crystal	symmetry	case	functional	remark	result	measured
kesterite CdAg₂SnS₄	-	-	GGA-PBEsol	-	atomic volume 24 Å³ per atom	-
ScGa₄AlN₆	P3m1	-	r²SCAN	-	D_calc 5.141 g/cm^3; average nearest-neighbor distance 1.946 Å; unit-cell edge length a 3.203 Å; unit cell dimension c 15.81 Å; mean bond length between the N site and its 4 nearest neighbours 1.967 Å	-
LaTaNbPt₂	I4̄m2	-	GGA-PBEsol	without LO-TO splitting	top zone-centre optical mode 174 cm⁻¹	-
Y₂C (diyttrium carbide)	P3̄m1	-	r²SCAN+D3(BJ)-ATM	-	atomic volume 23 Å³ per atom	Y2C (R-3m): volume 22.71 Å³/atom (diffraction)
Mg2Cd2TeS3	Cm	-	r²SCAN0	-	computed Eg 2.8 eV	-
B₃N₂P	I4̄m2	+4.5% [100] uniaxial strain	PET-OMat-S (machine-learned potential)	-	wavenumber of the lowest-lying optical phonon at the Brillouin zone centre (negative if imaginary) 311.1 cm⁻¹; average κL at 300 K 92.94 W/mK; lattice contribution to the thermal conductivity normal to the c axis at 300 K 106.7 W/mK; c-axis κ_lat at 300 K 65.34 W/mK; average κL at 300 K (isotopically pure) 99.47 W/mK	-
Pb3P4	P-43m	-	HSE	-	computed lowest direct band-gap energy E_dir 0.543 eV	-
SiO₂ (silica)	P2₁/c	-2.4% (001) biaxial strain	r²SCAN	-	static dielectric constant κ 4	unstrained SiO2 (amorphous, fused quartz): static permittivity 3.78 (at 1 kHz)
Ru₂B₃	P6₃/mmc	-	GGA-PBEsol	-	atomic volume 9 Å³ per atom	volume 9.36 Å³/atom (diffraction)
K₅AuI₄	C2/m	-	LDA	doubtful: it includes the strain energy of another functional's geometry	formation energy -1.4 eV per atom	-
InAl₂P₂As	I4̄m2	-	SG4	-	harmonic mean of the directional hole effective masses 0.246 m_e; polycrystalline shear modulus in the Voigt-Reuss-Hill approximation 37.49 GPa; isotropic Young's modulus in the Voigt–Reuss–Hill (VRH) scheme 96.69 GPa; stiffness matrix element C11 135.2 GPa; stiffness matrix element C12 35.62 GPa	-
NbCu₃	I4/mmm	-	PET-OMat-S (machine-learned potential)	without LO-TO splitting	top zone-centre optical mode 232 cm⁻¹	-
MgAuGaSe₃	Cm	-	PET-MAD-S 1.6 (machine-learned potential)	-	bulk modulus B 49 GPa	-
Cs₂SeI₄	I4/mmm	-1.2% (001) biaxial strain	optB88-vdW	without LO-TO splitting	top zone-centre optical mode 144 cm⁻¹	-
LiRu2Si	Fm-3m	-	r²SCAN	-	atomic volume 12 Å³ per atom	-
CsKZrF₆	P312	-1.5% (101̄0) biaxial strain	r²SCAN	-	total energy per atom referenced to zero strain 0.603 meV atom⁻¹; average in-plane normal stress (+ tensile, − compressive) -0.280 GPa	-
BeGaAlSe₄	I4̄	+0.8% (001) biaxial strain	HSE	-	wavenumber of the lowest-lying optical phonon at the Brillouin zone centre (negative if imaginary) 96.14 cm⁻¹	-
LiYPtSn	F4̄3m	-	GGA-PBEsol	without LO-TO splitting	top zone-centre optical mode 337 cm⁻¹	-
ordered ZnSe₀.₇₅Te₀.₂₅	Cm	-	PBEsol+D3	-	computed lowest direct band-gap energy E_dir 1.184 eV	-
In₄P₂AsSb	P3m1	P = 2 GPa	CHGNet 0.3.0 (machine-learned potential)	doubtful: it relaxed to a cell whose proportions differ from the given one's by over 8%; without LO-TO splitting	top zone-centre optical mode 246 cm⁻¹	-
AlN (aluminum nitride)	Fm3̄m	-	PET-OMat-S+D3(BJ) (machine-learned potential)	-	energy difference ΔE with respect to the wurtzite phase 106.1 meV atom⁻¹	-
YCuMnGe₂	I4̄m2	+1.5% [110] uniaxial strain	r²SCAN	-	unit-cell edge length a 4.077 Å; unit cell dimension c 10.57 Å; D_calc 6.670 g/cm^3; average nearest-neighbor distance 2.601 Å; shortest Y–X distance (X in the first shell) 3.115 Å; maximum first-shell Y–neighbour separation r_max 3.337 Å	-
SC16 gallium arsenide	Pa3̄	+2% [001] uniaxial strain	SevenNet-l3i5 (machine-learned potential)	-	total energy per atom referenced to zero strain 2.002 meV atom⁻¹; uniaxial stress (tension positive) 1.471 GPa	-
La4BiAsSb2	P2/m	-	N12	-	computed Eg 0.0 eV	-